Calculated properties

We ran r²SCAN on BaPd3Al2 in #191 and found that its closest Pd–Al contact distance is 2.59 Å and its closest Ba–Al contact distance is 3.37 Å. We ran r²SCAN on Cr2Rh3Pt3 in #47 and found that its closest Cr–Rh contact distance is 2.69 Å and its closest Rh–Pt contact distance is 2.70 Å. When Sr2MgRhO6 in #87 is calculated with r²SCAN, the energy above hull (E_hull) is 0.0 meV/atom, the cohesive energy is 4.98 eV atom⁻¹ and the ρ is 5.45 g/cm³. When Ca2Au3Sn5 in Cmc21 is calculated with r²SCAN, the DOS(EF) is 0.35 per eV per atom. We ran r²SCAN on MgMnHfS4 in #74 and found that its closest Mg–S contact distance is 2.42 Å, its closest Hf–S contact distance is 2.53 Å and its closest Mn–S contact distance is 2.55 Å. We ran r²SCAN on La3CuAl3Ge2 in #189 and found that its mean Bader basin volume V_Bader of La is 22.8 Å^3, its mean Bader basin volume V_Bader of Cu is 21.0 Å^3, its mean Bader basin volume V_Bader of Al is 18.9 Å^3 and its mean Bader basin volume V_Bader of Ge is 28.8 Å^3. We ran r²SCAN+rVV10 on alpha-Cu(H2PO2)2 and found that its Pugh's ratio B/G is 1.67, its vl is 3.79 km s⁻¹, its shear wave velocity is 2.19 km s⁻¹, its Debye sound velocity vD is 2.43 km s⁻¹, its Debye temperature (ΘD) is 333 K and its minimum lattice contribution to the thermal conductivity is 0.96 W/(m·K). We ran r²SCAN + spin-orbit coupling on C7H4O2ClF in P-1 and found that its SOC-corrected r2SCAN band gap is 3.54 eV. We ran r²SCAN+rVV10 on Sr4La2Bi3O2 in #139 and found that its imaginary part of the interband dielectric function at 0.5 eV is 4.4, its imaginary part of the interband dielectric function at 0.75 eV is 1.0, its imaginary part of the interband dielectric function at 1 eV is 0.79, its imaginary part of the interband dielectric function at 1.25 eV is 1.6, its imaginary part of the interband dielectric function at 1.5 eV is 1.2 and its imaginary part of the interband dielectric function at 2 eV is 4.0. We ran r²SCAN+rVV10 on Rb3Li3As2 in R-3m and found that its Rb 4p electron count per atom (filled states) is 6.0, its barycentre of the filled part of the Rb 4p band referenced to the valence band edge Ev is -11.61 eV, its As 4s electron count per atom (filled states) is 1.7, its barycentre of the filled part of the As 4s band referenced to the valence band edge Ev is -8.57 eV, its As 4p electron count per atom (filled states) is 4.8 and its barycentre of the filled part of the As 4p band referenced to the valence band edge Ev is -0.44 eV. When Al3CrO6 in #7 is calculated with r²SCAN+U, the Pugh's ratio B/G is 1.65, the vl is 10.2 km s⁻¹, the shear wave velocity is 5.93 km s⁻¹, the Debye sound velocity vD is 6.58 km s⁻¹, the Debye temperature (ΘD) is 948 K and the minimum lattice contribution to the thermal conductivity is 2.9 W/(m·K). When Nb2V4Ga3N3 in #15 is calculated with r²SCAN, the atomic volume is 12.2 A^3/atom. We ran r²SCAN on Nb6Ru5Ir in #8 and found that its bare plasma frequency ωpl is 3.56 eV, its √⟨v_F²⟩ is 4.00 ×10⁵ m/s, its bulk resistivity × electron mean free path is 17.8 ×10⁻¹⁶ Ω m², its lowest plasma frequency ωp is 2.80 eV, its largest intraband plasma frequency is 4.51 eV and its ρλ along the most favorable axis is 11.2 ×10⁻¹⁶ Ω m². We ran r²SCAN on Sr2Cu3Ge in Fmmm and found that its Sr 4d PDOS at EF (states/eV/Sr atom) is 0.38, its Cu 3d PDOS at EF (states/eV/Cu atom) is 0.11, its Ge 4s PDOS at EF (states/eV/Ge atom) is 0.038 and its Ge 4p PDOS at EF (states/eV/Ge atom) is 0.88. When LaCoZn2Ga in #123 is calculated with r²SCAN, the ρλ along the worst axis is 28.9 ×10⁻¹⁶ Ω m² and the transport spin polarisation is -6 %. We ran r²SCAN+rVV10 on Cs2Be2AsP in Cm and found that its closest Be–P contact distance is 2.14 Å, its closest Be–As contact distance is 2.20 Å and its closest Cs–Be contact distance is 3.48 Å. When Sc4Ir2Zn in #166 is calculated with r²SCAN, the Re(ε) at 633 nm is 2.0 and the Im(ε) at 633 nm is 15. We ran r²SCAN on AuRhSnSe3 in #63 and found that its Au 5d PDOS at EF (states/eV/Au atom) is 0.21, its Rh 4d PDOS at EF (states/eV/Rh atom) is 0.52, its Sn 5s PDOS at EF (states/eV/Sn atom) is 0.15, its Sn 5p PDOS at EF (states/eV/Sn atom) is 0.18 and its Se 4p PDOS at EF (states/eV/Se atom) is 0.34. When Mg6In2Ga in #189 is calculated with r²SCAN, the E_f is -0.15 eV atom⁻¹. We ran r²SCAN on ScPtCu2 in #59 and found that its imaginary part of the interband dielectric function at 0.5 eV is 34, its imaginary part of the interband dielectric function at 0.75 eV is 32, its imaginary part of the interband dielectric function at 1 eV is 33, its imaginary part of the interband dielectric function at 1.25 eV is 19, its imaginary part of the interband dielectric function at 1.5 eV is 15 and its imaginary part of the interband dielectric function at 2 eV is 18. We ran r²SCAN+U shifted to the HSE06 gap on SrZnNi2F8 in #65 and found that its static refractive index n(0) is 1.51, its electronic dielectric constant is 2.27, its 589 nm refractive index is 1.52, its long-wavelength Δn is 0.033, its Δn at 589 nm is 0.034 and its reciprocal dispersive power is 72. We ran r²SCAN on Mg2PdSn2 in I41/amd and found that its unscreened Drude plasma energy is 3.17 eV, its smallest eigenvalue of the unscreened plasma frequency tensor is 2.64 eV, its lowest plasmon energy ħω_pl is 13.41 eV, its percentage of solar radiation absorbed by an opaque slab is 44 %, its visible transmittance T_vis at a film thickness of 10 nm is 14 % and its hyperbolic window width is 0.00 eV. When CaTi2O5 in #55 is calculated with HSE06, the calculated VBM–CBM gap is 4.29 eV. We ran r²SCAN+U on Ni2Mn3Fe(PO4)6 in P1 and found that its calculated VBM–CBM gap is 0.75 eV. When SrNi4Sn6 in #121 is calculated with r²SCAN, the DOS(EF) is 0.54 per eV per atom. When Ag2CrO4 (orthorhombic, Pnma) is measured, the band gap is 1.76 eV (powder, UV-vis diffuse reflectance). When Ag2CrO4 in Fddd is calculated with HSE06, the calculated lowest direct bandgap is 1.66 eV and the calculated band gap with SOC is 1.65 eV. We ran r²SCAN on Ac5Sn2O12 in #12 and found that its Sn 5p electron count per atom (filled states) is 0.9, its band center ε_5p − EF of occupied Sn states is -3.23 eV, its O 2p electron count per atom (filled states) is 4.9 and its band center ε_2p − EF of occupied O states is -1.37 eV. When Rb3Tb2HoTe6 in C2/m is calculated with r²SCAN+rVV10, the electron effective mass along a is 0.41 m0, the me*[010] is 0.41 m0 and the conduction-band effective mass normal to the (001) plane is 0.71 m0. We ran r²SCAN on Ti2In2C in #166 and found that its DOS(EF) is 0.41 per eV per atom. We ran r²SCAN on CuAl in #187 and found that its bare plasma frequency ωpl is 6.16 eV, its √⟨v_F²⟩ is 9.65 ×10⁵ m/s, its bulk resistivity × electron mean free path is 13.7 ×10⁻¹⁶ Ω m², its lowest plasma frequency ωp is 6.10 eV, its largest intraband plasma frequency is 6.30 eV and its ρλ along the most favorable axis is 12.7 ×10⁻¹⁶ Ω m². We ran r²SCAN on ScMg2CBi in #123 and found that its imaginary part of the interband dielectric function at 3 eV is 14 and its imaginary part of the interband dielectric function at 5 eV is 9.0. We ran r²SCAN on SrLaY2S4 in #10 and found that its visible transmittance T_vis at a film thickness of 10 nm is 80 %, its hyperbolic window width is 0.00 eV and its mean imaginary part of the interband dielectric function from 800 to 2500 nm is 7.8.